Calculated properties

Compound & Symmetry & System & Method & Remark & Result & measured \\
\hline
face-centered cubic Al & - & - & MACE-MPA-0 (machine-learned potential) & - & G$_H$ 27.57 GPa; Young's modulus E in the Hill approximation 74.34 GPa; elastic modulus C$_{11}$ 115.0 GPa; elastic modulus C$_{12}$ 65.06 GPa; elastic modulus C$_{44}$ 29.43 GPa & shear modulus 26.1 GPa (fcc, polycrystal), Young's modulus 69 GPa (293 K), C11 107 GPa (fcc, single crystal), C12 62.6 GPa (single crystal, 293 K, ultrasonic), C44 28.4 GPa (fcc, single crystal, 298 K) \\
LuCuSn & P6$_3$mc & - & r²SCAN & - & electronic density of states near the Fermi level (within about 0.2 eV) 0.129 states/eV per atom & - \\
Cd6S3SeTe2 & P3m1 & +3% biaxial strain in the (11-20) plane & GGA-PBEsol & - & energy relative to the unstrained structure 11.25 meV per atom; mean in-plane stress σ$_∥$ (positive = tensile) 2.249 GPa & - \\
LiBiTi2O6 & P4/mmm & - & HSE & - & calculated smallest direct gap 3.831 eV & - \\
cubic Laves phase SrIr$_2$ & - & - & RPBE & - & electronic density of states near the Fermi level (within about 0.2 eV) 1.119 states/eV per atom & - \\
P2O2Se & I4/mmm & - & GGA-PBEsol & doubtful & electronic density of states near the Fermi level (within about 0.2 eV) 0.106 states/eV per atom & - \\
AgAlTe$_2$ & I$\bar{4}$2d & +2.25% biaxial strain in (001), no Poisson relaxation & GGA-PBE & - & directional harmonic mean hole mass ⟨1/m$_h$*⟩⁻¹ 0.235 m_e; energy relative to the unstrained structure 8.566 meV per atom; mean in-plane stress σ$_∥$ (positive = tensile) 1.851 GPa & - \\
Ru$_2$Co$_2$PtSi$_{10}$ & R3m & - & GGA-PBEsol & - & mean atomic volume 14.0 Å³ per atom & - \\
Al$_2$PSb & P3m1 & - & GGA-PBEsol & - & formation enthalpy -0.27 eV per atom & - \\
Co$_2$InSb & C2/m & -3% isotropic strain within the (100) plane & GGA-PBEsol & - & mean atomic volume 15.4 Å³ per atom & - \\
Cs$_2$CrOF$_4$ & Cmcm & - & PBE+U & - & magnetization M 0.25 μ_B/atom & - \\
Mg$_2$ZrTiO$_6$ & Pmm2 & - & HSEsol & - & calculated smallest direct gap 4.548 eV & - \\
MnP-type NiGe & - & - & PET-OMat-S (machine-learned potential) & - & B$_0$ 133 GPa & - \\
Mg$_2$Pt$_3$O$_8$ & P6$_3$mc & - & GGA-PBEsol & - & formation enthalpy -1.25 eV per atom & - \\
coesite (SiO2) & C2/c & - & HSE06@PBE & - & calculated VBM–CBM gap 7.48 eV & SiO2 (hexagonal, P3121): band gap 8.9 eV (direct) \\
Re$_2$S$_3$Se & P3m1 & - & PBE+D3(BJ) & - & formation enthalpy -0.33 eV per atom & - \\
Rh$_3$O$_4$ & Fd$\bar{3}$m & - & GGA-PBE & - & mean atomic volume 11.8 Å³ per atom & - \\
alpha-FeSi$_2$ & - & - & RPBE & - & mean atomic volume 12.8 Å³ per atom & volume 12.47 Å³/atom (diffraction) \\
CsCl-type RuSi & - & - & GGA-PBEsol & without LO-TO splitting & maximum zone-center phonon frequency (no LO-TO splitting) 238 cm^-1 & - \\
CsLi$_3$S$_2$ & P$\bar{3}$m1 & - & GGA-PBE & - & calculated smallest direct gap 2.882 eV & - \\
Cu3SbS4 & I-43m & on the lattice of Na3SbS4 & r²SCAN & - & mean distance to the closest neighbouring atom 2.575 Å; ⟨d⟩ from the Cu site to its 4 NNs 2.941 Å & - \\
LiCdCoF$_6$ & C2/c & - & r²SCAN & - & maximum atom-resolved spin moment 3.240 μ_B & - \\
1T-TiSe$_2$ & P$\bar{3}$m1 & -3.6% isotropic strain within the (0001) plane & PBE+D3(BJ) & - & strain component in the direction normal to (0001) 2.358 % & - \\
LaMnCo & Imma & +3% isotropic strain within the (001) plane & GGA-PBEsol & - & electronic density of states near the Fermi level (within about 0.2 eV) 0.949 states/eV per atom; DOS spin polarization near E$_F$ -15.49 %; maximum atom-resolved spin moment 2.807 μ_B & - \\
GaSb-I & - & uniaxial strain ∥ [111]: +3% & DFT-LDA & - & calculated VBM–CBM gap 0.00 eV & unstrained GaSb (sphalerite, F-43m): band gap 0.72 eV (at Γ) \\
Na & Im-3m & - & PBE+D3(BJ) & - & elastic modulus C$_{44}$ 7.00 GPa; Poisson's ratio (Hill) 0.337 & C44 4.2 GPa (cubic, single crystal, 298 K, adiabatic), Poisson's ratio 0.32 (polycrystal) \\
SnAs$_2$Se$_4$ & - & two-dimensional structure, using the SnSc$_2$Se$_4$ cell parameters & rev-vdW-DF2 & doubtful & ionisation energy 5.18 eV & - \\
LiFe$_6$Ga$_4$ & R$\bar{3}$m & -4.5% isotropic strain within the (0001) plane & r²SCAN & - & magnetization M 1.12 μ_B/atom & - \\
BaFeVF$_7$ & C2 & - & PBE+U & - & mean atomic volume 14.2 Å³ per atom & - \\
ZrSi$_3$O$_8$ & P3m1 & - & r²SCAN & doubtful: it includes the strain energy of another functional's geometry & formation enthalpy -3.08 eV per atom & - \\
Nb$_8$Ni$_2$SnSi & P422 & - & GGA-PBE & - & electronic density of states near the Fermi level (within about 0.4 eV) 0.860 states/eV per atom & - \\
In$_2$GaAlN$_4$ & P3m1 & - & GGA-PBE & - & mean atomic volume 13.6 Å³ per atom & - \\